Computed values

| crystal | symmetry | system | theory | remark | result | experiment |
|---|---|---|---|---|---|---|
| Sc₄AlN₅ | C2/m, No. 12 | - | DFT-PBE | doubtful: the gap is so narrow that the bands may be inverted | electron band mass 0.27 mₑ | - |
| LaCuOSe | P4/nmm, No. 129 | (100) slab, 6.0 Å slab | DFT-PBEsol | - | electron affinity χ 2.35 eV | - |
| Mo₆PtAl | Pm3̄, No. 200 | Si_Al, sublattice concentration 1/4 | optB86b-vdW | doubtful: it includes the strain energy of another functional's geometry | substitution energy -0.33 eV | - |
| Ca₃LaSi₈ | P4̄m2, No. 115 | V_Si× (site 1 of 4), 24 atoms per supercell, pure elements as reference | DFT-r2SCAN | - | energy of formation 0.58 eV | - |
| ZrN | P6₃/mmc, No. 194 | V_N×, Zr-rich case, periodic cell with 36 atoms | DFT-r2SCAN | doubtful: it includes the strain energy of another functional's geometry | energy of formation -0.14 eV | - |
| Al₄PAs₂Sb | P3m1, No. 156 | (112̄0) slab, 4.1 Å slab | vdW-DF-cx | - | ionization potential 5.43 eV | - |
| Sc₂O₃ | R3̄c, No. 167 | (101̄1) slab, 4.4 Å slab | DFT-PBEsol | - | average nearest-neighbour interatomic distance 1.990 Å; slab thickness d between the centres of the outermost atoms 2.763 Å; min. internuclear distance 1.956 Å | - |
| Mg₂ZnO₃ | - | (001)-cut slab, parent-cubic {110} orientation, thickness of about 9 Å, with replacement of the outermost magnesium by cadmium | DFT-PBE | - | average nearest-neighbour interatomic distance 2.126 Å; thickness t measured between outermost atomic centres 8.001 Å; separation between a replacement atom and the closest atom in the rest of the thin film 2.146 Å | - |
| Ca₃La₃Cd₂ | R3̄m, No. 166 | - | DFT-PBEsol | - | calculated band gap Eg 0.00 eV | - |
| periclase (MgO) | - | (110) slab, 6.0 Å slab | r2SCAN+D4 | doubtful: it includes the strain energy of another functional's geometry | γ_surf 2.59 J m⁻² | MgO (Fm-3m): mean surface energy 1 J/m² (298 K, in vacuum) |
| Tl₂O | - | nanosheet | DFT (LDA) | - | ionization potential 5.13 eV | - |
| Rb₂ClBr | P4/mmm, No. 123 | - | DFT-PBE | - | average volume per atom 40.5 Å^3/atom | - |
| YScInN₃ | C2/m, No. 12 | (100) slab, 4.9 Å slab | DFT-PBEsol | - | workfunction 3.20 eV | - |
| rock-salt RbF | - | - | r2SCAN0 | - | calculated widest band gap in the vicinity of the Fermi level 8.564 eV; calculated energy gap between occupied and unoccupied states 8.564 eV | band gap 10.3 eV |
| Mo3GeSi5 | Fmm2 | As substituting for Si (next to 3 Ge, 5 Mo and 2 Si), 1 in 15 | DFT-PBEsol | - | density of states within about 0.4 eV of the Fermi energy 0.181 states/eV per atom | - |
| Pb3S2Se | P-3m1 | (11-20) surface, 4.2 Å film | DFT (LDA) | - | γ_surf 0.34 J m⁻² | - |
| Fe₂Ni | C2/m, No. 12 | (100) slab, 6.1 Å slab | DFT-PBEsol | - | γ_surf 2.42 J m⁻² | - |
| ZrSiSe | P4/nmm, No. 129 | - | DFT (LDA) | doubtful: it includes the strain energy of another functional's geometry | formation energy per atom -1.20 eV/atom | - |
| CuGaSeTe | Cc | (010) surface, 8.3 Å film | DFT-PBE | - | calculated minimum direct band gap 1.008 eV | CuGaSeTe (I-42d): band gap 1.4 eV (film, optical transmittance and reflectance) |
| Mo₂Re | Fmmm, No. 69 | (100) slab, 6.2 Å slab | DFT (LDA) | - | density of states within about 0.2 eV of the Fermi energy 0.622 states/eV per atom | - |
| GeSn₂N₄ | Pm, No. 6 | - | SevenNet-l3i5+D3(BJ) (machine-learned potential) | - | formation energy per atom 0.09 eV/atom | - |
| Al₂Cu | P3̄m1, No. 164 | Cuᵢ×, 27-site supercell | DFT-PBE | - | greatest distance moved by any host atom 0.311 Å | - |
| Ge₁₃Si₃ | Cm, No. 8 | Liᵢ×, 32-site supercell | GFN1-xTB (tight binding) | - | calculated energy gap between occupied and unoccupied states 0.000 eV | - |
| TaWMo₂Se₈ | Pmm2, No. 25 | V_Se× (next to 2 Mo and 1 Ta), 24 atoms per supercell, pure elements as reference | PBE+D3(BJ) | - | energy of formation 2.90 eV | - |
| CaAl2C2 | P2/m | (110) surface, 7.5 Å film | RPBE | doubtful: it includes the strain energy of another functional's geometry | γ_surf 0.52 J m⁻² | - |
| rutile VO₂ | P4₂/mnm, No. 136 | (100) slab, 6.8 Å slab | DFT-PBEsol | doubtful | near-EF spin polarization 90.23 % | - |
| θ-TaN | P6̄m2, No. 187 | - | DFT-PBE | - | a 2.950 Å; lattice parameter c 2.898 Å; mass density 14.83 g/cc; average nearest-neighbour interatomic distance 2.236 Å; min. internuclear distance 2.236 Å | a = 2.938, c = 2.883 Å (diffraction); TaN (phase not stated): density 13.7 g/cm³ (bulk) |
| PdCrSb₂ | - | (101̄0)-cut slab, thickness ≈ 7 Å, P substituted for the outermost Sb | DFT-PBEsol | - | workfunction 4.92 eV | - |
| Bi2Se3 | Pnma | (010) surface, 8.2 Å film | DFT (LDA) | - | electron affinity χ 4.30 eV | - |
| ThFeB4 | Cmmm | - | DFT-PBEsol | - | average volume per atom 10.2 Å^3/atom | - |
| HfZrO₄ | I4₁/a, No. 88 | V_Hf×, 24 atoms per supercell, pure elements as reference | DFT (LDA) | doubtful: it includes the strain energy of another functional's geometry | energy of formation 17.81 eV | - |
| RhCo | R-3m | (11-20) surface, 7.8 Å film | DFT-PBEsol | - | average nearest-neighbour interatomic distance 2.449 Å; slab thickness d between the centres of the outermost atoms 6.418 Å; min. internuclear distance 2.372 Å | - |